Computed values

| formula | symmetry | system | method | remark | computed band gap Eg [eV] | measured |
|---|---|---|---|---|---|---|
| perovskite SmScO3 | - | r²SCAN-relaxed geometry | r2SCANh | 4f levels left out | 5.93 | SmScO3 (Pnma): optical gap = 5.55 eV (from extrapolating the direct absorption edge, at an unstated temperature, by spectroscopic ellipsometry, on a film) |
| orthoferrite YbFeO3 | No. 62 | - | HSE06+D3 | - | 3.65 | optical gap = 2.1 eV (orthorhombic) |
| beta-Ge3N4 | P63/m | - | revTPSS | - | 1.97 | - |
| InCl3 | No. 12 | - | optB88-vdW | - | 3.17 | - |
| Bi7O5F11 | No. 5 | - | HSE06+D3 | - | 5.37 | band gap = 4.05 eV (UV-vis diffuse reflectance) |
| AgIO3 | No. 29 | - | rev-vdW-DF2 | - | 2.20 | band gap = 3.4 eV (approximate value) |
| wolframite InTaO4 | P2/c | on the r2SCAN structure | QSGW with the vertex | - | 6.52 | - |
| CaZnOS | No. 186 | - | B3LYP | - | 4.16 | band gap = 3.7 eV (hexagonal) |
| rock-salt CoO | Fm-3m | - | optB86b-vdW | - | 0.00 | - |
| rocksalt VN | No. 225 | - | r2SCAN-L | - | 0.00 | band gap = 0 eV (NaCl type, a metal, no gap) |
| ZnAl2O4 spinel | - | r²SCAN-relaxed geometry | r2SCANh | - | 5.73 | - |
| KNb3O8 | No. 63 | r²SCAN-relaxed geometry | PBEsol with its own U and V | - | 3.52 | optical gap = 3.06 eV (solid-state synthesis, photocatalyst powder) |